Simulation summary

[PBEsol] FePdPt2 in P4/mmm, -1.5% uniaxial strain along [110]: lowest optical phonon at the zone centre (negative if imaginary) = 99.59 cm⁻¹
[r2SCAN+rVV10] rhombohedral SnAs2Se4 in R-3m, #166: lowest optical phonon at the zone centre (negative if imaginary) = -52.88 cm⁻¹
[r2SCAN+D3(BJ)] trigonal SbS in P-3m1, #164, [11-20], [0001] shear strain component = +0.75%: lowest optical phonon at the zone centre (negative if imaginary) = 14.73 cm⁻¹
[PBEsol] monoclinic MgV2O6 in C2/m, #12, +1.6% biaxial strain parallel to (001) (remark: doubtful: this method may have relaxed the cell to another structure than the given one): lowest optical phonon at the zone centre (negative if imaginary) = 76.51 cm⁻¹, mean electronic relative permittivity = 4.052
[PET-OMAD-S+D3(BJ) (machine-learned potential)] 3R-WS2 in R3m, +1.5% shear strain between [1-100] and [11-20]: lowest optical phonon at the zone centre (negative if imaginary) = 288.7 cm⁻¹, mean lattice thermal conductivity at 300 K = 122.9 W/(m K), lattice thermal conductivity across the c axis at 300 K = 181.1 W/(m K), lattice thermal conductivity along the c axis at 300 K = 6.593 W/(m K), mean lattice thermal conductivity at 300 K with a single isotope of each element = 159.0 W/(m K) [measured: unstrained WS2 (P63/mmc): thermal conductivity 53 W/(m K) (bilayer), thermal conductivity 124 W/(m K) (in the basal plane, 295 K), thermal conductivity 2.9 W/(m K) (along c, 295 K, frequency-domain thermoreflectance)]
[r2SCAN] alpha-V2O5: lowest optical phonon at the zone centre (negative if imaginary) = 66.02 cm⁻¹, mean electronic relative permittivity = 5.007, long-wavelength refractive index (mean over directions) = 2.238 [measured: electronic permittivity 4, refractive index 2.42]
[PBEsol] tetragonal NbVPt2 in P4/mmm, #123: lowest optical phonon at the zone centre (negative if imaginary) = 87.54 cm⁻¹
[PET-MAD-S 1.6 (machine-learned potential)] monoclinic K2SnBr4 in C2/m, #12: lowest optical phonon at the zone centre (negative if imaginary) = 41.39 cm⁻¹
[r2SCAN] Y5SbP4 in Immm, +4.5% shear strain between [010] and [001]: lowest optical phonon at the zone centre (negative if imaginary) = 76.84 cm⁻¹
[r2SCAN] orthorhombic Hf3Rh6Zn2Ga in Immm, #71: lowest optical phonon at the zone centre (negative if imaginary) = 88.70 cm⁻¹
[r2SCAN] trigonal SnGe in P3m1, #156, (11-20) biaxial strain, ε_∥ = +1.5%, ε_⊥ = 0: lowest optical phonon at the zone centre (negative if imaginary) = 37.86 cm⁻¹
[HSE06] monoclinic CdZn3TeSe3 in Pm, #6: lowest optical phonon at the zone centre (negative if imaginary) = 47.20 cm⁻¹
[PET-MAD-S 1.6 (machine-learned potential)] tetragonal Cs2AsCl5 in I4mm, #107: lowest optical phonon at the zone centre (negative if imaginary) = 44.44 cm⁻¹
[PBEsol] KAgZn3O4 in Cm, +1.6% biaxial strain in the (010) plane: lowest optical phonon at the zone centre (negative if imaginary) = -75.93 cm⁻¹
[HISS] trigonal TaNb5S6 in P-31m, #162: lowest optical phonon at the zone centre (negative if imaginary) = 77.31 cm⁻¹
[vdW-DF-cx] Ba2Zn2BiSbF2 in P4mm (remark: doubtful): lowest optical phonon at the zone centre (negative if imaginary) = 39.83 cm⁻¹
[HSE06] trigonal GaAl3N3As in P3m1, #156, -2.4% biaxial strain parallel to (0001): lowest optical phonon at the zone centre (negative if imaginary) = 50.32 cm⁻¹
[rVV10] triclinic HgGaI4 in P-1, #2: lowest optical phonon at the zone centre (negative if imaginary) = 16.67 cm⁻¹
[PBEsol] rhombohedral BaRh2In in R-3m, #166: lowest optical phonon at the zone centre (negative if imaginary) = 48.84 cm⁻¹, resistivity from phonons at 300 K (in the basal plane) = 37.51 μΩ cm, resistivity from phonons at 300 K (along c) = 136.9 μΩ cm, electron-phonon coupling constant λ = 0.846, electrons' mean free path at 300 K = 5.042 nm
[SevenNet-0 (machine-learned potential)] rhombohedral InAlPSb in R3m, #160, at the lattice parameters of InGaPSb: lowest optical phonon at the zone centre (negative if imaginary) = 32.14 cm⁻¹
[HSE06] Zr2CoIr3In2 in C222, +3% biaxial strain in the (010) plane: lowest optical phonon at the zone centre (negative if imaginary) = 63.28 cm⁻¹
[HSE06] tetragonal MgPt2Al in I4/mmm, #139: lowest optical phonon at the zone centre (negative if imaginary) = 67.94 cm⁻¹
[AM05] hexagonal BaCuP in P-6m2, #187: lowest optical phonon at the zone centre (negative if imaginary) = 116.1 cm⁻¹
[r2SCAN+rVV10] rhombohedral GeSb2Te4 in R3m, #160, [1-100], [0001] shear strain component = +1.5%: lowest optical phonon at the zone centre (negative if imaginary) = 35.08 cm⁻¹
[MACE-MPA-0 (machine-learned potential)] tetragonal Ca4AsSbO in I4mm, #107, +1.6% biaxial strain parallel to (100): lowest optical phonon at the zone centre (negative if imaginary) = 74.51 cm⁻¹
[HSE06] cubic Hf3N4, +3% [110] uniaxial strain: lowest optical phonon at the zone centre (negative if imaginary) = 87.57 cm⁻¹
[HSEsol] B19 MoIr in Pmma, #51: lowest optical phonon at the zone centre (negative if imaginary) = 39.79 cm⁻¹
[HSE06] tetragonal WGe2 in I4/mmm, #139, +1.5% [100] uniaxial strain: lowest optical phonon at the zone centre (negative if imaginary) = 161.7 cm⁻¹
[PBEsol] tetragonal Nb2CrZn in P4/mmm, #123, at the lattice parameters of Nb2MoZn: lowest optical phonon at the zone centre (negative if imaginary) = 114.3 cm⁻¹
[r2SCAN] trigonal Sr3Au2Mg2P4 in P-3m1, #164, at the lattice parameters of Sr3Ag2Mg2P4: lowest optical phonon at the zone centre (negative if imaginary) = 46.40 cm⁻¹
[rVV10] rhombohedral Pb2Te3 in R-3m, #166: lowest optical phonon at the zone centre (negative if imaginary) = 40.15 cm⁻¹
[PET-OMat-S (machine-learned potential)] rhombohedral BeMg3STe3 in R3m, #160: lowest optical phonon at the zone centre (negative if imaginary) = 58.31 cm⁻¹